First-principles data

DFT (LDA) gives Mg2ZnO3 (P6_3mc, No. 186) a mean atomic volume of 11.5 Å^3/atom.
DFT-PBEsol gives Sc2GaAlO6 (Cm, No. 8) (+2.4% biaxial strain in the (100) plane) a mean atomic volume of 11.2 Å^3/atom.
DFT-PBEsol predicts that TiAlO3 (R3c) has a mean atomic volume of 9.5 Å^3/atom.
DFT-PBEsol predicts that BaSrIrO4 (I4mm, No. 107) (+0.8% biaxial strain in the (001) plane) has a mean atomic volume of 14.5 Å^3/atom.
DFT-PBEsol predicts that ZnSiN2 (P3m1, No. 156) has a mean atomic volume of 10.5 Å^3/atom.
PET-OMAD-S (machine-learned potential) gives Ti4Fe2O (C2/m, No. 12) (+1.5% biaxial strain in the (001) plane) a mean atomic volume of 12.9 Å^3/atom. When unstrained Ti4Fe2O (Fd-3m) is measured, the volume is 12.82 Å³/atom (diffraction).
PET-MAD-S 1.6 (machine-learned potential) predicts that Sn2F3I (Cmcm, No. 63) (+0.5% uniaxial strain along [100]) has a mean atomic volume of 23.0 Å^3/atom. In experiments on unstrained Sn2F3I (Cmcm), the volume is 22.97 Å³/atom (diffraction).
MACE-MPA-0 (machine-learned potential) gives Hf2NbTi5Si8 (Pmm2, No. 25) (-2.4% biaxial strain in the (010) plane) a mean atomic volume of 15.3 Å^3/atom.
DFT-PBEsol gives AuAgZn6 (R-3m, No. 166) a mean atomic volume of 14.3 Å^3/atom.
SevenNet-l3i5 (machine-learned potential) predicts that Cd3B2Sn3C2 (P-6m2, No. 187) has a mean atomic volume of 18.2 Å^3/atom.
CHGNet 0.3.0 (machine-learned potential) predicts that NiCo3Si8 (Cmmm, No. 65) has a mean atomic volume of 13.0 Å^3/atom.
DFT (LDA) gives BaFCl (F-43m) (at 4 GPa) a mean atomic volume of 23.7 Å^3/atom. Experimentally, BaFCl (P4/nmm) at ambient pressure has a volume of 23.25 Å³/atom (diffraction).